DFT results

[DFT-PBE] cubic TiPbO3 (space group Pm-3m): lattice constant a = 3.969 Å, density = 8.050 g/cm³, mean distance to the nearest neighbour = 2.149 Å, shortest distance from Pb to another atom = 2.806 Å [experiment: a = 3.96 Å (cubic perovskite); TiPbO3 (macedonite, tetragonal, P4mm): density = 7.82 g/cm³ (natural mineral)]
[DFT-PBEsol] EuH2 (space group Pnma), -0.75% biaxial strain in the (001) plane: lattice constant a = 5.888 Å, lattice constant b = 3.600 Å, lattice constant c = 6.936 Å, density = 6.957 g/cm³, mean distance to the nearest neighbour = 2.344 Å, shortest distance from H to its first shell of neighbours = 2.284 Å [experiment: EuH2 (Pnma): a = 6.239, b = 3.796, c = 7.196 Å (diffraction, on the paper's own axes)]